r2SCAN+rVV10 predicts that the (105) surface of La5Sb4Br in Immm has an E_vac − E_F of 3.2 eV. r²SCAN predicts that GaInZnO4 in Imma, No. 74 has a crystallographic density D_x of 6.47 g/cm3, a signed distance to the hull of all other phases (positive above) of 50 meV atom⁻¹ and a cohesive energy per atom of 4.43 eV/atom. Experimentally, GaInZnO4 (R-3m) has a density of 6.1 g/cm³ (single crystal, epitaxial film, X-ray reflectivity). r2SCAN+rVV10 gives the (11-20) surface of InCdSbTe in R3m, No. 160 a γ_surf of 0.5 J m⁻². HSEsol gives ZnHg11Cs12Sb12Se36 in Cm, No. 8 a magnetic moment per atom of 0.0 μB/atom. r2SCAN+rVV10 gives the (105) surface of AgGe2Te3 in Immm, No. 71 a γ_surf of 0.4 J m⁻². r²SCAN gives a single mercury impurity atom in HgTi11B24 in R-3m, No. 166 an impurity solution enthalpy of 5.61 eV, a dopant solution enthalpy ΔH_sol at the solid solubility limit of 5.61 eV, a volume change per dopant atom of 8.2 Å³ and a solute-vacancy binding energy of 0.59 eV. HSE06+D3 gives CsSmZnTe3 in Cmcm a mean atomic volume of 34 Å^3/atom. As measured, it has a volume of 36.31 Å³/atom (153 K, diffraction). r²SCAN predicts that Pd5Se in C2/m, No. 12 has an E_form of -0.1 eV/atom. r²SCAN gives Al2NiY in Cmcm, No. 63 a Wulff shape elongation of 1.02, a flatness of the minimum-surface-energy crystal shape of 1.127, a relative area of the most exposed facet family in the Wulff construction of 29 %, an area-averaged γ of the equilibrium crystal shape (ECS) of 1.61 J m⁻², a formation energy of a 5 nm nanoparticle of -0.457 eV/atom and an equilibrium morphology sphericity of 0.95. r²SCAN predicts that Mo3N2 in C2/m, No. 12 has a shear modulus μ of 167 GPa and a Young modulus of 431 GPa. HSE gives Mo6InGd3O24 in P1, No. 1 a theoretical band-gap energy of 4.5 eV. r²SCAN predicts that GaCuO2 in Pna21, No. 33 has a crystallographic density D_x of 5.76 g/cm3, a signed distance to the hull of all other phases (positive above) of 174 meV atom⁻¹ and a cohesive energy per atom of 4.44 eV/atom. Measurements on GaCuO2 (R-3m) find a density of 6.034 g/cm³ (X-ray). r²SCAN predicts that the neutral N vacancy (VN) in Zr4ON3 in Cmmm, No. 65 (N-rich) has an E_form of 3.4 eV. derived from a search for surface states (r2SCAN) gives Dy2ScNbO7 in Imma (remark: the crystal distorts in a learned potential; 4f levels left out) a surface band gap as a percentage of the bulk gap at the semi-local level of 96 %. HSE predicts that ReFeCaO6 in Pc, No. 7 has a theoretical minimum direct energy gap of 2.75 eV, a crystallographic density D_x of 5.80 g/cm3 and a signed distance to the hull of all other phases (positive above) of 158 meV atom⁻¹. the study of doping limits (r2SCAN+rVV10, against HSE06's band edges) predicts that In2MgCu2S5 in I-42d, No. 122 has a p-type pinning level E_pin − E_VBM of 0.41 eV and a CBM energy minus n-type Fermi-level pinning energy of 0.36 eV. r²SCAN predicts that o-MnYbO3 has a Wulff shape elongation of 1.04, a flatness of the minimum-surface-energy crystal shape of 1.04, an area-averaged γ of the equilibrium crystal shape (ECS) of 1.26 J m⁻², a formation energy of a 5 nm nanoparticle of -2.725 eV/atom and an equilibrium morphology sphericity of 0.92. r2SCAN+rVV10 gives Pt3Ge4IrSe4 in P1 a crystallographic density D_x of 10.49 g/cm3, a signed distance to the hull of all other phases (positive above) of 51 meV atom⁻¹, a cohesive energy per atom of 4.96 eV/atom and a density of states at the Fermi energy of 0.47 per eV per atom. the RPA on formation and cohesion (on r2SCAN's orbitals) predicts that La5InSe4 in I4/m has an E_f (RPA) of -1.78 eV/atom. r2SCAN+U gives the neutral O vacancy (VO) in MnNiP2O7 in C2, No. 5 a change in total supercell magnetisation on introducing a vacancy of 0.00 μB. r2SCAN+rVV10 predicts that CrAu8Cs8I15Br8 in P1, No. 1 has a shear modulus μ of 7 GPa and a Young modulus of 18 GPa. HSE gives BeZnSi2N4 in P21, No. 4 a theoretical minimum direct energy gap of 6.04 eV, a crystallographic density D_x of 4.16 g/cm3 and a signed distance to the hull of all other phases (positive above) of 43 meV atom⁻¹. r²SCAN gives the (100) surface of Al8Fe4Y in I4/mmm, No. 139 (remark: on the Al side of (100), nearest to Al) a kinetic barrier to dissociation of surface-bound H2O with the r2SCAN meta-GGA of 0.61 eV. r2SCAN+rVV10 gives TbBi3S6 in P21/m a crystallographic density D_x of 6.48 g/cm3 and a signed distance to the hull of all other phases (positive above) of 17 meV atom⁻¹. GGA-PBEsol predicts that Li2Pd2H in P4/mmm (compare: elements) has a V_PBEsol of 11.31 Å^3/atom and an energy of formation ΔE_f (GGA-PBEsol) of -0.405 eV/atom. r2SCAN+rVV10 gives Y4SiC2 in Cmcm a mean atomic volume of 20 Å^3/atom. r2SCAN+rVV10 predicts that YLi3S3 in R-3, No. 148 has a shear modulus μ of 33 GPa and a Young modulus of 81 GPa. r2SCAN+rVV10 predicts that olivine ZnLi2Cl4 has a compression modulus of 28 GPa. r2SCAN+U predicts that Ni3K2F8 in C2/m, No. 12 has a shear modulus μ of 18 GPa and a Young modulus of 49 GPa. r2SCAN+rVV10 gives BaIn2Te2S2 in Cccm a shear modulus μ of 16 GPa and a Young modulus of 40 GPa. r²SCAN predicts that Mo3KSe3 in P63/m, No. 176 has an E_form of -0.8 eV/atom. r²SCAN gives Ga2Th in I41/amd, No. 141 a mean atomic volume of 22 Å^3/atom. As measured, Ga2Th (I41/amd) has a volume of 21.95 Å³/atom (diffraction).